Sn2Ge3SiN8 (No. 8) by DFT (PBEsol) → length of lattice vector a 10.29 Å, lattice constant b 5.942 Å, cell length c 6.001 Å, density 6.564 g/cm^3, average nearest-neighbor distance 1.946 Å, cell angle beta (conventional cell) 124.8 degrees
Al2TaNbO8 (No. 8) by DFT (PBE) → length of lattice vector a 12.27 Å, lattice constant b 3.805 Å, cell length c 6.525 Å, density 5.219 g/cm^3, average nearest-neighbor distance 1.877 Å, cell angle beta (conventional cell) 107.7 degrees
Zn6CN2Te (No. 31) by DFT (PBE) → length of lattice vector a 9.973 Å, lattice constant b 6.111 Å, cell length c 6.471 Å, density 4.715 g/cm^3, average nearest-neighbor distance 1.979 Å, shortest Zn–neighbor distance in the first coordination shell 1.905 Å
ordered Hf0.5Zr0.5O2 (No. 115), ε_[110] = -1.6%, uniaxial by DFT (PBEsol) → length of lattice vector a 3.548 Å, cell length c 5.170 Å, density 8.516 g/cm^3, average nearest-neighbor distance 2.061 Å, shortest Zr–neighbor distance in the first coordination shell 2.066 Å, d_max from Zr to its first coordination shell 2.066 Å
FeCo2NiB4 (No. 6), -1.5% isotropic strain within the (100) plane by DFT (PBE) → length of lattice vector a 3.986 Å, lattice constant b 2.989 Å, cell length c 5.170 Å, density 7.430 g/cm^3, average nearest-neighbor distance 1.951 Å, shortest Ni–neighbor distance in the first coordination shell 2.116 Å
antimony (Sb), two-dimensional crystal by DFT (PBEsol) → length of lattice vector a 4.331 Å, lattice constant b 4.671 Å, average nearest-neighbor distance 2.821 Å, vertical distance between the top and bottom atoms 2.795 Å, shortest Sb–neighbor distance in the first coordination shell 2.821 Å, d_max from Sb to its first coordination shell 2.917 Å
carbon (C) (No. 166), -0.8% isotropic strain within the (0001) plane by rev-vdW-DF2 → length of lattice vector a 2.446 Å, cell length c 20.50 Å, density 2.253 g/cm^3, average nearest-neighbor distance 1.412 Å, shortest C–neighbor distance in the first coordination shell 1.412 Å, d_max from C to its first coordination shell 1.412 Å; vs lab value: unstrained C (phase not stated): density = 3.5 g/cm³ (293 K, higher of two allotrope values)
RbLi2CrO3 (No. 63) by PBE+U → length of lattice vector a 8.825 Å, lattice constant b 6.787 Å, cell length c 6.223 Å
GaLuO3 (No. 146) by DFT (PBEsol) (remark: doubtful) → length of lattice vector a 5.419 Å, cell length c 14.01 Å, average nearest-neighbor distance at the 6-coordinate Lu site 2.224 Å
Ga2AlBN4 (No. 8), at 4.5 GPa by rVV10 → length of lattice vector a 13.11 Å, lattice constant b 2.936 Å, cell length c 5.252 Å, density 4.185 g/cm^3, average nearest-neighbor distance 1.685 Å, shortest N–neighbor distance in the first coordination shell 1.424 Å
tantalum pentoxide (Ta2O5) (No. 59) by DFT (PBE) → length of lattice vector a 3.870 Å, lattice constant b 13.13 Å, cell length c 3.905 Å, density 7.398 g/cm^3, average nearest-neighbor distance 1.923 Å, min. NN distance for Ta 1.884 Å; vs lab value: Ta2O5 (phase not stated): density = 8.02 g/cm³
copper indium oxide (CuInO2) (No. 156), ε_[0001] = +1%, uniaxial by DFT (PBEsol) → length of lattice vector a 3.425 Å, cell length c 5.396 Å, density 6.374 g/cm^3, average nearest-neighbor distance 2.058 Å, shortest O–neighbor distance in the first coordination shell 2.003 Å, d_max from O to its first coordination shell 2.201 Å
WMoC (No. 119) by DFT (PBEsol) → length of lattice vector a 4.273 Å, cell length c 7.990 Å, density 13.29 g/cm^3, average nearest-neighbor distance 2.070 Å
ordered MoTe0.5S1.5 (No. 8), ε_[001] = +1%, uniaxial by PBE+D3(BJ) → length of lattice vector a 25.87 Å, lattice constant b 3.225 Å, cell length c 5.616 Å, density 6.027 g/cm^3, average nearest-neighbor distance 2.454 Å, shortest Te–neighbor distance in the first coordination shell 2.703 Å
HfTa2NbC4 (No. 65), ε_[100] = +1.5%, uniaxial by DFT (PBE) → length of lattice vector a 6.485 Å, lattice constant b 9.014 Å, cell length c 3.175 Å, density 12.19 g/cm^3, average nearest-neighbor distance 2.249 Å, shortest Hf–neighbor distance in the first coordination shell 2.269 Å
potassium tetrafluoronickelate(II) (K2NiF4) (No. 139), +2.4% isotropic strain within the (001) plane by DFT (PBEsol) → length of lattice vector a 4.101 Å, cell length c 12.76 Å, density 3.294 g/cm^3, average nearest-neighbor distance 2.169 Å, shortest F–neighbor distance in the first coordination shell 1.970 Å, d_max from F to its first coordination shell 2.051 Å; vs lab value: unstrained K2NiF4 (K2NiF4 type, I4/mmm): a = 4.012, c = 13.076 Å
alpha-cristobalite-like CO2 (P41212), +0.5% uniaxial strain along [001] by DFT (PBE) → length of lattice vector a 4.072 Å, cell length c 5.683 Å, density 3.102 g/cm^3, average nearest-neighbor distance 1.381 Å, shortest C–neighbor distance in the first coordination shell 1.381 Å, d_max from C to its first coordination shell 1.431 Å; vs lab value: unstrained CO2 (dry ice, Pa-3): density = 1560 kg/m³
ordered Ta0.5Nb0.5C (No. 166) by DFT (PBEsol) → length of lattice vector a 3.142 Å, cell length c 15.41 Å, density 11.26 g/cm^3, average nearest-neighbor distance 2.219 Å
AlAsO4 (P3121), -0.8% uniaxial strain along [0001] by DFT (PBE) → length of lattice vector a 5.151 Å, cell length c 11.39 Å, density 3.157 g/cm^3, average nearest-neighbor distance 1.724 Å, shortest As–neighbor distance in the first coordination shell 1.714 Å, d_max from As to its first coordination shell 1.718 Å; vs lab value: unstrained AlAsO4 (P3121): density = 3.25 g/cm³; unstrained AlAsO4 (low-quartz type, P3121): a = 5.028, c = 11.228 Å (single crystal, 300 K, single-crystal X-ray diffraction)
Pb3Sn3S5Se (Cm), -1.5% biaxial strain in the (001) plane by DFT (PBEsol) → length of lattice vector a 13.57 Å, lattice constant b 4.081 Å, cell length c 11.75 Å, density 6.799 g/cm^3, average nearest-neighbor distance 2.840 Å, shortest Sn–neighbor distance in the first coordination shell 2.764 Å
Pd6SiGe2 (No. 143), +0.8% isotropic strain within the (0001) plane by DFT (PBE) → length of lattice vector a 6.737 Å, cell length c 3.483 Å, density 9.847 g/cm^3, average nearest-neighbor distance 2.507 Å, shortest Pd–neighbor distance in the first coordination shell 2.454 Å, d_max from Pd to its first coordination shell 3.279 Å
colquiriite LiCAF by DFT (PBE) → length of lattice vector a 5.072 Å, cell length c 9.759 Å, density 2.871 g/cm^3, average nearest-neighbor distance 1.907 Å, shortest F–neighbor distance in the first coordination shell 1.832 Å, d_max from F to its first coordination shell 2.034 Å; vs lab value: a = 5.02, c = 9.67 Å (colquiriite), density = 2.99 g/cm³ (trigonal, 300 K)
GdNi2Al3 (No. 191) by PBE+U → length of lattice vector a 9.063 Å, cell length c 4.075 Å
GeBi3SbTe7 (No. 156), -1.5% isotropic strain within the (0001) plane by rev-vdW-DF2 → length of lattice vector a 4.302 Å, cell length c 24.25 Å, density 7.324 g/cm^3, average nearest-neighbor distance 3.054 Å, shortest Ge–neighbor distance in the first coordination shell 2.992 Å, d_max from Ge to its first coordination shell 3.000 Å